DFT results

Nb2Ru3Sn2 [No. 160] was studied in MACE-MPA-0 (machine-learned potential), where its bulk modulus B equals 213 GPa.
Within PBEsol, Al5As4Sb [No. 119] is found to have a heat of formation of -0.36 eV atom⁻¹.
Within r2SCAN, α-ZnP2 [P43212] (+4.5% shear strain between [001] and [100]) is found to have a theoretical bandgap of 1.60 eV. Experiment gives unstrained ZnP2 (P43212) a band gap of 2.1 eV (single crystal, indirect gap).
Ba2ZnSi [No. 38] was studied in SevenNet-0 (machine-learned potential) (remark: without LO-TO splitting), where its ω_max(Γ) equals 215 cm-1.
HfTa2Nb3C6 [P4mm] was studied in PBEsol, where its elastic modulus C33 equals 726.3 GPa, its elastic modulus C44 equals 184.2 GPa, its Hill-averaged Poisson ratio equals 0.212, its longitudinal wave velocity of the polycrystalline aggregate equals 7.463 km s⁻¹, its transverse sound velocity vt of the polycrystalline aggregate equals 4.512 km s⁻¹ and its Debye temperature ΘD from the average sound velocity equals 664.3 K.
Within B1WC, CsKBaMnBr6 [No. 156] is found to have a theoretical bandgap of 4.12 eV.
GaInSSe [No. 160] was studied in PET-OMat-S (machine-learned potential), where its elastic modulus C44 equals 6.15 GPa, its Hill-averaged Poisson ratio equals 0.349, its longitudinal wave velocity of the polycrystalline aggregate equals 2.536 km s⁻¹, its transverse sound velocity vt of the polycrystalline aggregate equals 1.220 km s⁻¹ and its Debye temperature ΘD from the average sound velocity equals 142.4 K.
Within LDA, Al3P2As [No. 44] (biaxial ε∥ = +1.6%, (001) plane) is found to have a volume per atom of 21.2 Å³/atom.
Within HISS, VCo3Ga4 [No. 123] is found to have a theoretical bandgap of 0.00 eV.
BaOBr [No. 12] was studied in rVV10, where its bulk modulus B equals 30 GPa.
MgBiSbF12 [No. 1] was studied in r²SCAN+D3(BJ), where its volume per atom equals 13.2 Å³/atom.
barium peroxide [No. 71] was studied in r2SCAN, where its lowest zone-centre optic mode frequency (negative when imaginary) equals 94.55 cm-1, its mean electronic dielectric constant ε∞ equals 3.208 and its n_avg (long-wavelength limit, mean over directions) equals 1.791. As measured, BaO2 (I4/mmm) has a refractive index of 1.85 (at 589 nm, greatest principal value).
Within PBEsol, CrGa2 [No. 191] is found to have a magnetic moment per atom of 0.92 μB per atom.
Within PET-OMAD-S+D3(BJ) (machine-learned potential), Ag2In2Se3Te [No. 5] is found to have a bulk modulus B of 52 GPa.
BaCa4O5 [C2/m] was studied in r²SCAN+D4, where its reciprocal of the direction-averaged inverse hole effective mass equals 1.070 m₀.
CaBiO2I [No. 107] (fixed PbBiO2I cell) was studied in r2SCAN, where its median of the optical transition energies equals 6.394 eV.
Within HSE06, cesium lead bromide [No. 63] (biaxial ε∥ = +1.2%, (010) plane) is found to have a theoretical Eg (direct) of 3.635 eV.
Y2ScIn3Se6 [No. 12] was studied in r2SCAN, where its volume per atom equals 27.6 Å³/atom.
Within LDA, BaCaAs2 [No. 187] (-1% uniaxial strain parallel to [1-100]) is found to have a volume per atom of 29.2 Å³/atom.
Within G0W0+BSE, KAsF4 [No. 5] (biaxial ε∥ = +1.5%, (001) plane) is found to have an EB of the lowest-lying direct exciton of 2.273 eV, an energy of the first bright exciton of 6.275 eV and a refractive index at 589 nm including excitonic effects of 1.500.
Within PET-OMat-S+D3(BJ) (machine-learned potential), Mg2CdZnS4 [No. 115] is found to have a polycrystalline shear modulus in the Voigt-Reuss-Hill approximation of 19.87 GPa, an aggregate Young's modulus Y (VRH) of 53.91 GPa, an elastic modulus C11 of 95.86 GPa, an elastic modulus C12 of 36.31 GPa, an elastic modulus C13 of 55.20 GPa and an elastic modulus C33 of 78.11 GPa.
Within r2SCAN, RuB [I41md] is found to have a ρ(300 K) of 28.9 μΩ·cm.
Within PET-OMat-S (machine-learned potential), Tl3VSeS3 [No. 160] is found to have a heat of formation of -0.60 eV atom⁻¹.
Within PBEsol, HZO [No. 65] (at 9 gigapascals) is found to have a theoretical bandgap of 3.75 eV.